Simulation summary

When SnO2 in Fd-3m, cubic is calculated with SevenNet-l3i5 (machine-learned potential), the bulk modulus K is 82 GPa. Measurements on SnO2 (P42/mnm) find a bulk modulus of 212.3 GPa (single crystal, 298 K, ultrasonic pulse superposition).

When GaAl5P5Sb in P3m1, trigonal is calculated with PET-OMat-S (machine-learned potential), the bulk modulus K is 72 GPa.

We ran PET-OMat-S (machine-learned potential) on TiAg2Al in Fm-3m, cubic and found that its bulk modulus K is 116 GPa.

We ran hybrid DFT (HSE06) on ScIrPdB2 in I-4m2, tetragonal and found that its bulk modulus K is 235 GPa.

We ran SevenNet-l3i5+D3(BJ) (machine-learned potential) on In2Ga4SeS5 in Cm, monoclinic and found that its bulk modulus K is 36 GPa.

We ran hybrid DFT (HSE06) on Hf5Zn4Al in P4/mmm and found that its bulk modulus K is 118 GPa.

When TaMnNi2 in P4/mmm, tetragonal is calculated with PET-OMat-S (machine-learned potential), the bulk modulus K is 161 GPa.

When B6PBi3Sb2 in P3m1, trigonal is calculated with GAM, the bulk modulus K is 88 GPa.

We ran DFT-PBEsol on Pt6Cu2Zn in Fmmm (on the lattice of Au6Cu2Zn) and found that its bulk modulus K is 138 GPa.

We ran SevenNet-0 (machine-learned potential) on Hf6WSi in Pm-3, cubic and found that its bulk modulus K is 127 GPa.

When TiGe2O6 in P-31m, trigonal (lattice fixed to that of ZrGe2O6) is calculated with DFT-PBEsol, the bulk modulus K is 157 GPa.

When TaMoAuAl5 in Pmm2, orthorhombic is calculated with PET-MAD-S 1.6 (machine-learned potential), the bulk modulus K is 140 GPa.